N6NbTa7 (C2/m, No. 12) by PET-OMat-S (machine-learned potential) -> transverse speed of sound in a polycrystal 3.333 km/s, elastic Debye temperature 482.6 K
In2Ti5 (C2/m, No. 12), Tl substitutional on In (Tl_In), 1 of 8 replaced by GAM -> density of states within about 0.4 eV of the Fermi level 1.182 states/eV per atom
Al3PtTi2 (P63/mmc, No. 194), (10-10)-oriented surface, 13.4 Å thin film by r²SCAN -> density of states within about 0.2 eV of the Fermi level 0.581 states/eV per atom, spin polarisation near the Fermi level -22.42 %, largest spin moment on one atom 0.945 μB
Hg5ZnTe6 (Pmm2), Sb substituting for Hg (site 1 of 3), 1 in 10 by r²SCAN -> lattice constant a 4.583 Å, lattice constant b 14.18 Å, lattice constant c 6.510 Å, mean distance from the doped site to its 4 nearest neighbours 3.013 Å, change in volume per atom 2.690 %
CrNTa (P31m, No. 157), (10-10)-oriented surface, 4.4 Å thin film by PBEsol -> net moment 0.35 μB per atom
TaNb2Al9 (C2/m), (100) surface, 8.6 Å film by PBEsol -> work function 4.19 eV
ScTe2 (C2/m, No. 12) by PBEsol -> density of states within about 0.4 eV of the Fermi level 0.369 states/eV per atom
In6Sc5Ti (Immm, No. 71), (001)-oriented surface, 6.6 Å thin film by r²SCAN -> net moment 0.26 μB per atom
Pb6Se5Te (P-3m1), (10-10) surface, 11.3 Å film by HSE06 -> calculated smallest direct gap 1.231 eV
Pt2Sn3 (P63/mmc, No. 194), Rh substitutional on Pt (Rh_Pt), 8.33% Rh substitution by r²SCAN (remark: doubtful) -> density of states within about 0.4 eV of the Fermi level 0.279 states/eV per atom
Al4IrPt3Y2 (P-4m2, No. 115), Ta substitutional on Y (Ta_Y), 1 of 8 replaced by PBEsol -> substitution energy 3.18 eV
Co2Fe3Ni (P3m1, No. 156) by PET-OMat-S (machine-learned potential) (remark: not the ground state; without LO-TO splitting) -> top optical phonon 278 cm⁻¹
AlTa6W5 (C2/m, No. 12), Cr substitutional on W (Cr_W) (site 3 of 3), 1 of 10 replaced by r²SCAN -> substitution energy 0.58 eV
Mg2Au (Pnma), neutral Au-on-Mg antisite (site 2 of 2), 24-atom cell by r2SCAN+SOC -> density of states within about 0.4 eV of the Fermi level 0.314 states/eV per atom
wolframite-type MgWO4 (P2/c), Cu substituting for Mg, 25% Cu by HSE06 -> calculated widest gap near the Fermi level 3.132 eV, calculated gap between filled and empty levels 3.132 eV, net spin moment of the cell 1 μB, largest spin moment on one atom 0.810 μB [experiment: MgWO4 (P2/c): optical gap = 4.17 eV (at an unstated temperature, by ultraviolet–visible spectroscopy, on a sample made by solid-state reaction)]
In9LaY2 (P4/mmm, No. 123), Zr substitutional on Y (Zr_Y), 1 of 4 replaced by PBEsol -> substitution energy 0.89 eV
Si2GeSn (Imm2) by r²SCAN -> density of states within about 0.4 eV of the Fermi level 0.048 states/eV per atom
SbScY (P4/nmm, No. 129), (100)-oriented surface, 6.4 Å thin film by LDA -> density of states within about 0.2 eV of the Fermi level 1.496 states/eV per atom
NaTi5Se8 (C2/m), neutral Se vacancy (site 3 of 4), 28-atom cell by PBEsol -> density of states within about 0.4 eV of the Fermi level 0.754 states/eV per atom
HgS3TeZn3 (Cm, No. 8), neutral Hg monovacancy (V_Hg), cell size N_atoms = 32 by RS-DDH -> calculated gap between filled and empty levels 0.000 eV
Ba2Mg3Pt2 (C2/m, No. 12), (110)-oriented surface, 4.0 Å thin film by WC -> work function 2.19 eV
Au2InMg3 (Pmc21, No. 26) by HSE06 -> density of states within about 0.4 eV of the Fermi level 0.253 states/eV per atom
Ag2SiTe4Zn (I-42m, No. 121), neutral antisite Zn on the Si sublattice (Zn_Si), cell size N_atoms = 32 by HSE06 -> calculated widest gap near the Fermi level 0.803 eV, calculated gap between filled and empty levels 0.000 eV
BaFeSi3 (I4mm, No. 107) by HISS -> calculated band gap 0.00 eV
potassium tetrafluoropalladate(II) (P4/mmm, No. 123), neutral Pd monovacancy (V_Pd), cell size N_atoms = 28 by r²SCAN -> mean outward shift of the defect site's first shell of neighbours 0.149 Å, largest shift of a host atom 0.447 Å
CdCu2SnTe4 (I-42m, No. 121), Fe substitutional on Cu (Fe_Cu), 25% Fe substitution by PBEsol+DMFT -> largest lasting moment of a d shell in the paramagnet 2.848 μB, largest instantaneous moment of a d shell 2.917 μB
ZnIn2S4, Pb substituting for In (4-fold site) in a sheet, 1 in 8 by HSE06 -> calculated widest gap near the Fermi level 1.367 eV, calculated gap between filled and empty levels 0.000 eV
C2GaNb3 (P63/mmc, No. 194), Hf substitutional on Nb (Hf_Nb) (3-fold site), 1 of 24 replaced by TM -> density of states within about 0.4 eV of the Fermi level 0.319 states/eV per atom
HgMgSe2 (Pna21, No. 33), (100)-oriented surface, 7.4 Å thin film by r²SCAN -> surface energy 0.30 J/m²
2H-silver aluminum oxide, Cr substitutional on Ag (Cr_Ag), 1 of 8 replaced by AM05+U -> net spin moment of the cell 4.999 μB, largest spin moment on one atom 4.152 μB
NbTe4W (P-3m1, No. 164) by HSE06 (remark: doubtful: a reported test of magnetic order or of stability may not show what is said of it) -> density of states within about 0.4 eV of the Fermi level 0.374 states/eV per atom
Hf6P3Se4S2 (C2/m) by rev-vdW-DF2 -> density of states within about 0.4 eV of the Fermi level 0.284 states/eV per atom, energy of mixing from Hf2PSe2 and Hf2PS2 in the R-3m structure 0.750 meV/atom